Calculated properties

compound; symmetry; case; method; remark; result; measured
D019 WIr3; P63/mmc; Co substituting for Ir, 1 in 18; PET-OMat-S (machine-learned potential); -; ΔE_sub 0.4 eV; -
Ca-Co-Ga compound CaCoGa₄; P2₁/m; Al_Co, 1/4 substitution; PET-OMat-S (machine-learned potential); -; ΔE_sub 0.6 eV; -
TiCu2Al; Fm-3m; Au substituting for Al, 1 in 8; HSE06; -; ΔE_sub 0.3 eV; -
KMnCl₃ (potassium manganese chloride); P4/mbm; (100) surface, 10.3 Å thick film; HSE03; not the ground state; largest on-site spin moment 4.601 μB; -
wolframite-type GaTaO₄; P2/c; Te_Ga, 1/4 substitution; HSE06; -; "theoretical widest DOS gap near the Fermi level EF 3.130 eV; theoretical energy gap between occupied and unoccupied states 0.000 eV"; undoped GaTaO4 (P2/c): band gap = 4.61 eV (powder, diffuse reflectance)
SmVO₃ (samarium vanadium oxide); Pnma; (001) surface, 8.1 Å thick film; PBEsol; -; workfunction 3.7 eV; -
TeSe₂; C2/m; atomically thin sheet, 4 monolayers; MVS; -; electron affinity χ 4.0 eV; -
Nb₃S₄ (niobium sulfide); P6₃/m; -; r2SCAN-L; -; average DOS within approximately ±0.4 eV of the Fermi level 0.447 states/eV per atom; -
Bi₂Te₂S; P1̄; V_S×, relative to the pure elements, supercell of 30 atoms; r2SCAN; doubtful: it includes the strain energy of another functional's geometry; defect formation enthalpy ΔHf 1.1 eV; -
ordered Cu₂HgSi₀.₅Ge₀.₅S₂Se₂; P1; -; r2SCAN; -; "calculated density 5.886 g/cm^3; mean distance to the closest neighbouring atom 2.306 angstrom; a-axis length 6.629 angstrom; b lattice parameter 6.689 angstrom; c 7.965 angstrom; mean separation ⟨d⟩ between germanium and its 4 closest neighbors 2.323 angstrom"; -
Ti-Co-Pd compound Ti₅Co₄Pd; P4/mmm; Zn_Co (13-fold site), 1/16 substitution; r2SCAN; doubtful: the cell isn't fully relaxed; "average DOS within approximately ±0.4 eV of the Fermi level 0.788 states/eV per atom; spin polarization near the Fermi level 38.84 %; net spin magnetisation per cell 13 μB; largest on-site spin moment 1.477 μB"; -
Ba₂AuS₃ (barium gold sulfide); C2/m; Cu_Au, 1/5 substitution; WC; doubtful: it includes the strain energy of another functional's geometry; ΔE_sub 0.0 eV; -
Ti-Ta-W compound Ti₃TaW₄; Cmm2; (100) surface, 6.3 Å thick film; r2SCAN; -; surface energy per unit area 3.0 J/m^2; -
ZnAs₂ (zinc arsenide); I4₁22; V_As×, As-rich limit, 24-atom supercell; PBEsol; -; defect formation enthalpy ΔHf 1.5 eV; -
Ba2SrSn2Sb4; C2/m; -; HSE06; -; average DOS within approximately ±0.4 eV of the Fermi level 0.201 states/eV per atom; -
CuSiO₃; Pmma; Mg_Si, 12.5% Mg-doped; HSE06; not the ground state; "theoretical widest DOS gap near the Fermi level EF 1.675 eV; theoretical energy gap between occupied and unoccupied states 1.140 eV; net spin magnetisation per cell 6 μB; largest on-site spin moment 0.778 μB"; undoped CuSiO3 (dehydrated dioptase, R-3): band gap = 3.52 eV (powder, 300 K, UV-VIS reflectance)
Mn-Pt compound MnPt₈; I4/mmm; Mn_Pt× (next to 1 Mn and 11 Pt), periodic cell with 27 atoms; LDA; doubtful; net spin magnetisation per cell 15.74 μB; -
3R β-CuCNS; -; Hf_Cu, 1/8 substitution; r2SCAN; -; net spin magnetisation per cell 3.002 μB; -
TaIrO₄ (tantalum iridium oxide); C2/m; Ir_Ta×, relative to the pure elements, supercell of 48 atoms; TM; doubtful: it includes the strain energy of another functional's geometry; defect formation enthalpy ΔHf 8.5 eV; -
Ag5InSn; P4/mmm; -; r2SCAN+SOC; -; average DOS within approximately ±0.4 eV of the Fermi level 0.363 states/eV per atom; -
ordered Cs₀.₅Li₀.₅CuBr₂; I222; -; LDA; doubtful: it includes the strain energy of another functional's geometry; enthalpy of formation -1.1 eV atom⁻¹; -
SrNiAl2; R-3m; (11-20) surface, 6.3 Å film; PBEsol; -; surface energy per unit area 1.2 J/m^2; -
ZrMo₂Se₄Te₂; -; V_Mo× (next to 3 Se and 3 Te) in a sheet, periodic cell with 27 atoms; LDA; -; average DOS within approximately ±0.4 eV of the Fermi level 0.452 states/eV per atom; -
Hf-Ni-Au-Al compound HfNiAuAl; P3̄m1; V_Hf×, periodic cell with 32 atoms; HSE06; -; average DOS within approximately ±0.4 eV of the Fermi level 0.312 states/eV per atom; -
Sc-Fe-Pt compound Sc₂FePt; Fm3̄m; Al_Fe, 1/8 substitution; BLYP; doubtful; net spin magnetisation per cell 2.754 μB; -
RhPdCuIn; F-43m; -; HSE06; -; bulk modulus B 162 GPa; -
Ca-Ag-Zn compound Ca₂Ag₅Zn₅; Pmmm; Y_Ca (next to 10 Ag and 8 Zn), 1/4 substitution; HSE06; doubtful: it includes the strain energy of another functional's geometry; ΔE_sub -0.2 eV; -
Sc₂ZrAlC (scandium zirconium aluminum carbide); P4/mmm; B_C, 1/6 substitution; HSE03; -; average DOS within approximately ±0.4 eV of the Fermi level 0.330 states/eV per atom; -
ordered In₀.₅Ga₀.₅Bi; -; (110)-oriented slab, film thickness ~13 Å, plane indexed on the ordered lattice, As replacing the outermost Bi atoms; HSE06; -; theoretical E_gap 0.0 eV; -
WTiSiGe₃(100) slab; C2; 10.5 Å thick film; PBEsol; -; average DOS within approximately ±0.2 eV of the Fermi level 0.554 states/eV per atom; -
AgCuPS₄; I4̄; As_P, 1/5 substitution; PBEsol; -; ΔE_sub 1.1 eV; -
orthorhombic SrNbO₃(100) slab; -; 11.3 Å thick film; HISS; -; average DOS within approximately ±0.2 eV of the Fermi level 0.316 states/eV per atom; -